Computed values

compound; symmetry; case; functional; remark; result; experimental value
pyrite-type GeN2; -; Ga_{Ge}; a hydrogen-like model (on r²SCAN's band mass); a hydrogen-like estimate; "depth of the deepest CTL from the closest band edge 0.05 eV; acceptor ionisation energy (E_A − E_V) 0.05 eV"; -
Bi2MoO6; Cmce; -; HSE06; -; calculated band gap 0.98 eV; Bi2MoO6 (orthorhombic Aurivillius (gamma), Pca21): band gap 2.48 eV (powder, UV-vis diffuse reflectance)
SrCu2O2; I4_1/amd; -; r²SCANh; -; "calculated min. direct gap 2.91 eV; mass per unit volume 5.63 g/cm³; energy above the lowest-energy combination of other phases 18 meV per atom"; optical gap 3.34 eV (at an unstated temperature, by spectroscopic ellipsometry, on a polycrystal), density 5.54 g/cm³ (single crystal, X-ray density, X-ray diffraction)
Ti2AlGe3; Amm2; -; r2SCAN; -; mean atomic volume 15.8 Å^3/atom; -
Rb2SnSi3O9; P63/m; -; r²SCAN+rVV10; -; mean atomic volume 14.1 Å^3/atom; volume 13.97 Å³/atom (diffraction)
CaLu7Nb8C16; P-1; -; r2SCAN; -; "rigidity modulus 160 GPa; Young's modulus of elasticity 384 GPa"; -
MnRhBi2Sb; Cmmm; -; r²SCAN+rVV10; -; "maximum local magnetic moment 4.18 μB; net magnetization 0.00 T; magnitude of the spin polarisation P at the Fermi energy 0.00 %; E(lowest non-FM order) − E(FM) -13 meV per magnetic atom"; -
AgMgGaSe3; Cm; -; a search for surface states (r²SCAN); -; "calculated extent of unoccupied surface states into the band gap 0.00 eV; calculated extension of filled surface states into the gap from the valence band edge 0.00 eV; calculated portion of the bandgap spanned by surface states 0.00 eV"; -